DFT results

crystal, space group, case, functional, remark, result, measured
Zn₃₈PtGeTe₄₀(010) surface, "Pm, no. 6", -, r²SCAN, "on the Zn2PtGeTe4 side of (010), nearest to Pt", r2SCAN TS energy for H₂ dissociation relative to the gas-phase molecule and clean surface 0.14 eV, -
Ca₂CdO₃, "Immm, no. 71", -, r2SCAN+rVV10, -, magnetic moment per atom 0.00 Bohr magnetons per atom, -
Ta₄SiB₄, "Immm, no. 71", -, r²SCAN, -, ΔHf -0.62 eV per atom, -
Mg11GaSe8S4, P1, -, HSEsol, -, mean atomic volume 24.6 A^3/atom, -
MgIn₂SnSb₄, "P-42m, no. 111", -, HSE06, -, calculated min. direct gap 0.34 eV, -
Tl2WO6, Pbcn, -, r²SCAN, -, ΔHf -1.45 eV per atom, -
CsLi₃MgTe₃, "Cmme, no. 67", -, HSE06, -, calculated min. direct gap 2.96 eV; calculated band-gap energy (incl. SOC) 2.71 eV, -
BaLaAlTiO₆(100) surface, "P4bm, no. 100", -, PBEsol, -, E_surf 1.23 J/m², -
Ra₂GeO₄, "C2/m, no. 12", -, r²SCAN, -, shear elastic modulus 25 GPa; elastic modulus (E) 66 GPa, -
Ti₆PdZn, "Pm-3, no. 200", -, r2SCAN+rVV10, -, magnetic moment per atom 0.00 Bohr magnetons per atom, -
YScMg₁₄, "F-43m, no. 216", -, r²SCAN, the magnetic order is undecided, maximum on-site magnetic moment 0.19 Bohr magnetons; μ_0M_s 0.00 T; Fermi-level spin polarization magnitude 4 %; ferromagnetic stabilization energy relative to the lowest competing magnetic order 3 meV per magnetic atom, -
MgIn₁₀Se₁₀S₆, "R-3m, no. 166", -, r2SCAN+rVV10, -, hydrogenic donor binding energy 5.7 meV; donor Bohr radius 79.4 angstrom; static permittivity εs in the screened Coulomb potential of a point charge 15.9, -
Cu9Pb2Sn8, P-3m1, -, r²SCAN, -, magnetic moment per atom 0.00 Bohr magnetons per atom, -
Cs12Zn5GeSe12, P1, (010) surface, r2SCAN+rVV10, -, E_surf 0.19 J/m², -
Ba₃Ga₂WO₉, "P-3m1, no. 164", -, r²SCAN, -, mean atomic volume 12.9 A^3/atom, -
Rb₃Zn₄GaF₁₂, "I4mm, no. 107", -, HSE06, -, calculated bandgap 5.50 eV, -
B1 CdSe, -, -, HSE06, -, mean atomic volume 23.0 A^3/atom, CdSe (P63mc): volume 28.05 Å³/atom (diffraction)
NbCoSn, "F-43m, no. 216", -, r²SCAN, -, D_calc 8.62 g/cm3; energy above the convex hull of competing phases -155 meV/atom; energy of cohesion 5.07 eV per atom, "density 8.54 g/cm³ (MgAgAs type, X-ray density)"
ZnInGaP4H4, P-421m, -, HSE06, -, calculated min. direct gap 2.59 eV; D_calc 2.96 g/cm3; energy above the convex hull of competing phases 46 meV/atom, -
ThAu₂AlSi, "P4/nmm, no. 129", -, r²SCAN, -, D_calc 11.51 g/cm3; energy of cohesion 4.87 eV per atom; electronic density of states at the Fermi level N(EF) 0.28 per eV per atom, -
Ba₃PtO₄, "P-1, no. 2", -, r²SCAN, -, D_calc 7.47 g/cm3; energy above the convex hull of competing phases -5 meV/atom; energy of cohesion 5.23 eV per atom, -
Mg2RhAuSb2, I-42d, -, HSE06, -, calculated bandgap 0.00 eV, -
TiIr, "Cmmm, no. 65", -, r²SCAN, -, D_calc 13.44 g/cm3; energy above the convex hull of competing phases -63 meV/atom; energy of cohesion 6.84 eV per atom; electronic density of states at the Fermi level N(EF) 0.64 per eV per atom, -
Lu2TiTa2Si4, P41212, -, r²SCAN, -, magnetic moment per atom 0.00 Bohr magnetons per atom, -